Calculated properties

According to DFT-PBEsol, the point defect P_S (site 2 of 3) in Cd6S5Se (P-3m1, trigonal) (1 in 15) has a substitution energy of 2.02 eV.
According to DFT (r2SCAN), LuTaO4 (lutetium tantalum oxide) (C2/m, monoclinic) has a volume of 14.8 Å³/atom. Experiment gives LuTaO4 (P2/c) a volume of 11.92 Å³/atom (diffraction).
At the DFT-PBEsol level, the point defect Nb_W in WGe2 (tungsten germanide) (I4/mmm, tetragonal) (1 in 9) shows a density of states within about 0.4 eV of the Fermi level of 0.289 states/eV per atom.
At the DFT-PBEsol level, C (Ia-3, cubic) shows a calculated smallest direct gap of 2.283 eV. Experimentally, C (Fd-3m) has a smallest direct gap of 7.3 eV (ultraviolet reflectance with Kramers-Kronig analysis).
At the DFT (r2SCAN) level, Mo3CrN4 (P-6m2) (remark: doubtful) shows a volume of 9.5 Å³/atom.
According to PET-OMat-S (machine-learned potential), C5GeSi4Sn2 (Cm, monoclinic) has a volume of 13.8 Å³/atom.
According to DFT (LDA), the neutral point defect P_Ru in ScRuP (scandium ruthenium phosphide) (P-62m, hexagonal) (27-atom cell, from the pure elements) (remark: doubtful: it includes the strain energy of another functional's geometry) has a formation energy of 1.23 eV.
According to DFT-PBE, BrClTi (100) (P4/nmm, tetragonal) (4.6 Å film) has an electron affinity of 3.24 eV.
According to DFT (LDA), the neutral point defect Pt_Cd in Y-Pt-Cd compound YPtCd (I4mm, tetragonal) (27-atom cell) has a density of states within about 0.4 eV of the Fermi level of 0.374 states/eV per atom.
According to MACE-MPA-0 (machine-learned potential), the neutral point defect V_Hf in HfGe2 (hafnium germanide) (Cmcm, orthorhombic) (30-atom cell, Ge-rich) has a formation energy of 1.05 eV.
According to HSE03, MoSSe (P-3m1, trigonal) has a calculated smallest direct gap of 1.985 eV.
According to DFT-PBE, the neutral point defect Sn_Cu (next to 8 Ni and 4 Sn) in Ni-Ag-Cu-Sn compound Ni3AgCu2Sn2 (Cmmm, orthorhombic) (32-atom cell) has a mean outward shift of the defect site's first shell of neighbours of 0.044 Å and a largest shift of a host atom of 0.219 Å.
At the DFT-PBEsol level, a 2D sheet of As2S5Sb2Se shows a mean distance to the nearest neighbour of 2.511 Å, a height between the outermost atoms of 6.468 Å, a lattice constant a of 3.742 Å, a lattice constant b of 6.582 Å and a mean distance from S to its 3 nearest neighbours of 2.643 Å.
According to hybrid DFT (HSE06), a sheet of Ga6Te2SeS3 (remark: doubtful: the run may have ended in a false, metastable or unconverged electronic or spin state) has an electron affinity of 3.65 eV.
At the DFT (LDA) level, a neutral Te vacancy (site 1 of 7) in GeBiSb3Te7 (P3m1) (36-atom cell, from the pure elements) (remark: doubtful: it includes the strain energy of another functional's geometry) shows a formation energy of 1.85 eV.
At the hybrid DFT (HSE06) level, GeSnTe2 (110) (P4/mmm, tetragonal) (12.2 Å film) shows an ionization energy of 4.33 eV.
At the LDA (VWN) level, the (110) surface of B2 GaCo (Pm-3m) (4.1 Å film) (remark: doubtful: it includes the strain energy of another functional's geometry) shows a surface energy of 2.12 J/m2.
At the TPSS level, the neutral point defect V_Sn in ZnSnO3 (zinc tin oxide) (R32, rhombohedral) (40-atom cell) shows a net spin moment of the cell of 4 μB and a largest spin moment on one atom of 0.345 μB.
According to PBE+D3(BJ), TaNbV2Se10 (tantalum niobium vanadium selenide) (Cm, monoclinic) has a volume of 27.3 Å³/atom.
At the DFT-PBE level, the point defect Sb_Mo (site 2 of 2) in TiMo3N4 (titanium molybdenum nitride) (P-6m2, hexagonal) (1 in 12) shows a density of states within about 0.4 eV of the Fermi level of 0.419 states/eV per atom.
According to DFT-PBE, the (100) surface plane of LaZn2InAs (lanthanum zinc indium arsenide) (P4/nmm, tetragonal) (9.4 Å film) has a density of states within about 0.2 eV of the Fermi level of 0.590 states/eV per atom.
At the DFT-PBE level, the point defect Pb_In in zinc-blende InN (1 in 16) (remark: doubtful) shows a substitution energy of 1.49 eV.
According to PET-MAD-S 1.6 (machine-learned potential), Cd2S4SeZn3 (R3m, rhombohedral) has an elastic constant C44 of 19.05 GPa, a Poisson's ratio (Hill average) of 0.338, a longitudinal speed of sound in a polycrystal of 4.529 km/s, a transverse speed of sound in a polycrystal of 2.239 km/s and an elastic Debye temperature of 265.2 K.
According to DFT (LDA), tetragonal CuZr2 (001) (22.1 Å film) has a density of states within about 0.2 eV of the Fermi level of 1.123 states/eV per atom.
At the DFT (r2SCAN) level, the (010) surface plane of CaZrSi2 (calcium zirconium silicide) (Amm2, orthorhombic) (6.1 Å film) (remark: doubtful: it includes the strain energy of another functional's geometry) shows a surface energy of 1.61 J/m2.
According to PET-OMAD-S (machine-learned potential), the (001) surface plane of CaMoO4 (calcium molybdenum oxide) (I4_1/a, tetragonal) (5.5 Å film) has a surface energy of 0.44 J/m2.
According to DFT-PBEsol, the point defect Bi_Te in Ge2SeTe (Cm, monoclinic) (under -1% of biaxial strain in the (010) plane ({11-20} on the underlying hexagonal axes), 11.1% Bi) has a lattice constant a of 7.115 Å, a lattice constant b of 4.057 Å, a lattice constant c of 6.908 Å, a mean distance from the doped site to its 6 nearest neighbours of 2.937 Å and a change in volume per atom of 0.014 %.
According to DFT (r2SCAN), the point defect S_Te (13-fold site) in HfSb2SrTe2 (Pmm2, orthorhombic) (under -0.75% of biaxial strain in the (100) plane (on the ordered crystal's own axes), 1 in 8) has a calculated gap between filled and empty levels of 0.000 eV.
At the DFT-PBEsol level, the (110) surface of MgLiSn (F-43m) (9.0 Å film) shows a work function of 3.84 eV.
According to PET-OMat-S (machine-learned potential), Pb3S2Se3Sn2 (Cm, monoclinic) has a shear modulus (Hill average) of 15.69 GPa, a Young's modulus (Hill average) of 41.12 GPa, a highest zone-centre vibration of the computed cell of 190.0 cm⁻¹, an energy of mixing from Pb3Sn2S5 and Pb3Sn2Se5 in the C2/m structure of 4.481 meV/atom, a Poisson's ratio (Hill average) of 0.311 and a longitudinal speed of sound in a polycrystal of 2.894 km/s.
At the LAK level, a neutral N vacancy (site 3 of 4) in YSc2N3 (P2/m) (24-atom cell, from the pure elements) (remark: doubtful: it includes the strain energy of another functional's geometry) shows a formation energy of 3.96 eV.
At the rev-vdW-DF2 level, a 2D sheet of BP (P6_3/mmc, hexagonal) (3 layers) shows an electron affinity of 5.14 eV.